DFT results

Formula & Symmetry & Case & Method & Remark & Result & experimental value \\
\hline
monoclinic GeSi$_7$ & No. 8 & - & Tersoff (force field) & without LO-TO splitting & highest zone-center phonon frequency 530 cm-1 & - \\
orthorhombic GeSc$_2$SeTe$_3$ & No. 44 & under an applied pressure of 0.5 GPa & DFT (PBE) & - & calculated smallest direct gap 0.278 eV & - \\
rhombohedral CMgSeSi & No. 160 & - & MACE-MPA-0 (machine-learned potential) & - & lowest optical phonon at the zone centre (negative if imaginary) 97.45 cm⁻¹ & - \\
MgNb2O6 & P42/mnm & -1.5% biaxial strain in the (001) plane & HSE06@PBE & - & calculated smallest direct gap 4.284 eV & unstrained MgNb2O6 (Pbcn): optical gap 4.2 eV (single crystal, 15 K, optical absorption edge) \\
TiSnSe4 & P2/m & -3% biaxial strain in the (100) plane & r²SCAN+D3(BJ) & - & lattice constant a 6.247 Å; lattice constant b 3.571 Å; lattice constant c 6.355 Å; density 5.651 g/cm³; mean distance to the nearest neighbour 2.580 Å; shortest distance from Sn to its first shell of neighbours 2.661 Å & - \\
monoclinic Al$_3$GaIn$_2$Sb$_6$ & No. 8 & - & MACE-MPA-0 (machine-learned potential) & - & volume 31.8 Å³/atom & - \\
triclinic GeS$_3$SeSn & No. 1 & +3% equibiaxial strain in (001), other strain components zero & r2SCAN meta-GGA & - & mean electron effective mass 0.44 m_e & - \\
6H-silicon carbide & No. 186 & initially P63mc, polymorph 2 & PBE+D3(BJ) & - & formation energy -0.32 eV/atom & formation enthalpy -65.2 kJ/mol (6H, 298 K) \\